CO2 (Pa-3, #205) by HSE06 (remark: doubtful: it includes the strain energy of another functional's geometry) -> formation energy -1.3 eV/atom
ordered Rb2Zr0.5Ti0.5As2 (I222, #23) by PET-OMat-S (machine-learned potential) -> formation energy -0.7 eV/atom
TiNi7 (P-6m2), on the lattice of VNi7 by AM05 -> largest spin moment on one atom 0.220 μB
Ru2PdNiSiGe3 (Pm, #6) by HSE12s -> computed band gap 0.0 eV
A15 Zr3Au (Pm-3n), -3% biaxial strain in the (110) plane by PBEsol -> volume 20 Å³/atom [experiment: unstrained Zr3Au (Pm-3n): volume 20.64 Å³/atom (diffraction)]
InGaS3 (P61), -3% uniaxial strain along [0001] by r²SCAN -> hole mass (harmonic mean over directions) 1.618 m_e, energy relative to the unstrained cell 3.983 meV/atom, uniaxial stress, positive in tension -1.771 GPa
Cu2SnS3 (Immm, #71) by HSE06 -> density of states within about 0.2 eV of the Fermi level 0.388 states/eV per atom
MgZnBiSbN4 (Pc, #7) by PBEsol -> median energy of the optical transitions 4.125 eV
UPd4Sn (F-43m, #216) by MACE-MPA-0 (machine-learned potential) -> lowest optical phonon at the zone centre (negative if imaginary) -68.34 cm⁻¹
Cr3Pd (Pm-3n, #223), using the V3Pd cell parameters by PET-OMat-S (machine-learned potential) -> bulk modulus 117 GPa
MgRu2CoC (P4/mmm, #123) by PBEsol -> computed band gap 0.0 eV
YTa3O9 (Pnma), on the lattice of LaTa3O9 by HSE06 -> computed band gap 4.2 eV
LiNCO (R-3, #148) by vdW-DF3-opt2 -> hole mass (harmonic mean over directions) 2.951 m_e
Cu2HgSnSe2Te2 (P1, #1) by r²SCAN -> volume 27 Å³/atom
VPtSe2Te2 (Cm, #8), ↑↑↓ spin order by TM -> density of states within about 0.4 eV of the Fermi level 0.452 states/eV per atom, spin polarisation near the Fermi level 10.90 %, largest spin moment on one atom 1.081 μB, energy relative to the parallel start 32.89 meV per V atom
Cr3NiSi4 (R3, #146) by SevenNet-0 (machine-learned potential) -> elastic constant C44 36.42 GPa, Poisson's ratio (Hill average) 0.400, longitudinal speed of sound in a polycrystal 6.022 km/s, transverse speed of sound in a polycrystal 2.460 km/s, elastic Debye temperature 362.4 K
In3AlGa2P3Sb3 (P31m, #157), using the In3AlGa2As3Sb3 cell parameters by r²SCAN -> shear modulus (Hill average) 31.92 GPa, Young's modulus (Hill average) 78.12 GPa, elastic constant C11 94.65 GPa, elastic constant C12 28.89 GPa, elastic constant C13 16.71 GPa, elastic constant C33 110.1 GPa
Sr4SbNBr2 (P2_1/m, #11) by AM05 -> computed smallest direct gap 0.551 eV
ZrNbGe (I4/mmm, #139) by r²SCAN -> density of states within about 0.2 eV of the Fermi level 0.458 states/eV per atom
C6H8N2O2Se (P2_1/c, #14) by HSE06+D3(BJ) -> computed smallest direct gap 3.875 eV
NaCaScF6 (P3, #143) by r²SCAN (remark: doubtful) -> hole mass (harmonic mean over directions) 4.659 m_e
CaAu5Pb2 (Immm, #71) by rev-vdW-DF2 -> density of states within about 0.2 eV of the Fermi level 0.324 states/eV per atom
RuCo2NiSi2 (P3m1, #156) by HSE06 (remark: doubtful) -> formation energy -0.4 eV/atom
C8H22N2O20 (P-1, #2), 1.5 GPa by HSE06+D3(BJ) (remark: doubtful: the cell's symmetry or starting geometry may have kept it from a lower structure) -> electron effective mass 7.10 m_e
Mg2AlVO6 (R3, #146) by evGW0@r2SCAN -> computed smallest direct gap 4.696 eV
Ag9Cu (P4/m, #83), under biaxial strain of -1.5% in the (100) plane by PBEsol -> density of states within about 0.2 eV of the Fermi level 0.261 states/eV per atom, energy relative to the unstrained cell 2.965 meV/atom, mean in-plane stress, positive in tension -2.092 GPa
ordered Sn0.25Ge0.75O2 (C2/m, #12), -1% [100] uniaxial strain by rigid-ion Morse (force field) -> volume 10 Å³/atom
MgSn5O6 (P4mm, #99), under biaxial strain of -2% in the (001) plane by r²SCAN (remark: doubtful: the gap is so narrow that the bands may be inverted) -> electron effective mass 0.37 m_e
Cu7Sn3 (C2/m, #12), +1.5% [001] uniaxial strain by PET-OMat-S (machine-learned potential) -> volume 15 Å³/atom
CaAg2SnS4 (I222, #23) by HSE06 -> formation energy -0.8 eV/atom
Nb4Al (Fmmm) by r²SCAN -> density of states within about 0.2 eV of the Fermi level 0.912 states/eV per atom
TiNi2Ga (P4/mmm, #123) by HSEsol -> volume 12 Å³/atom [experiment: TiNi2Ga (Fm-3m): volume 12.71 Å³/atom (diffraction)]